Calculated properties

GaAlIn2S4 [C2]
functional: r²SCAN
remark: doubtful: this method may have relaxed the cell to another structure than the given one
volume: 26.7 Å³ per atom

Ag4FrBr5 [Immm]
functional: r²SCAN
lowest optical phonon at the zone centre (negative if imaginary): -72.16 cm⁻¹

BaSrMo2O8 [Pm]
functional: HSE06
calculated smallest direct gap: 5.700 eV
experiment: BaSrMo2O8 (alloy, I41/a): band gap 4.71 eV (nanostructure, UV-visible absorption)

SnRh2Nb [I4/mmm]
functional: PBEsol
volume: 15.8 Å³ per atom

wurtzite GaAs [P63mc], +4.5% shear strain between [0001] and [11-20]
functional: HISS
lowest optical phonon at the zone centre (negative if imaginary): 66.03 cm⁻¹

Rh9WCr2 [P-3m1]
functional: HSE06
calculated band gap: 0.00 eV

AlGaB2P4 [Amm2], biaxial ε_∥ = -3%, (001) plane
functional: r²SCAN
volume: 15.1 Å³ per atom

ZnCd4Mg2Se7 [R3m]
functional: PET-MAD-S 1.6+D3(BJ) (machine-learned potential)
energy of formation: -0.95 eV per atom

L21 AlRu2Nb
functional: LDA
volume: 14.1 Å³ per atom
experiment: volume 14.43 Å³/atom (diffraction)

Al2LuN3 [Imm2]
functional: DD-PBE0
calculated smallest direct gap: 3.594 eV

calcium diantimonide (CaSb2) [P21/m]
functional: HSE06
remark: doubtful: this method may have relaxed the cell to another structure than the given one
density of states within about 0.2 eV of the Fermi level: 0.074 states/eV per atom

TlYSSe [P-6m2], -3.6% [0001] uniaxial strain
functional: r²SCAN
lattice constant a: 4.125 Å
lattice constant c: 14.76 Å
density: 6.176 g/cm³
mean distance to the nearest neighbour: 2.908 Å
shortest distance from Tl to its first shell of neighbours: 3.215 Å
longest distance from Tl to its first shell of neighbours: 3.258 Å

AlIn2GaS2Se4 [P1]
functional: PET-OMat-S (machine-learned potential)
energy of formation: -0.64 eV per atom

Cd5SeTe4 [Imm2]
functional: GW (G₀W₀@r2SCAN)
calculated band gap: 1.42 eV
experiment: Cd5SeTe4 (alloy, F-43m): band gap 1.43 eV (photoluminescence)

AuSn [Fm-3m]
functional: PET-OMAD-S (machine-learned potential)
volume: 22.7 Å³ per atom
experiment: AuSn (P63/mmc): volume 22.35 Å³/atom (diffraction)

LaHTeS [Pm]
functional: HSE06
calculated band gap: 2.70 eV